{"compound": "RhNiAgIn₃", "space_group": "Amm2", "method": "r²SCAN", "cell volume per atom [Å3/atom]": 17}
{"compound": "Hf₃S", "space_group": "P6₃22", "method": "LDA", "B0 [GPa]": 148}
{"compound": "Sb₄SSe₃Te₂", "space_group": "R3m", "system": "-1% biaxial strain in the (0001) plane", "method": "r2SCAN+D3(BJ)", "cell volume per atom [Å3/atom]": 28}
{"compound": "willemite-II silicon nitride", "space_group": "I4̄3d", "system": "+0.5% biaxial strain in the (001) plane", "method": "GGA-PBEsol", "remark": "without LO-TO splitting", "top zone-centre optical mode [cm-1]": 916, "expt.": "unstrained Si3N4 (P63/m): highest zone-centre phonon 1047 cm⁻¹ (Raman)"}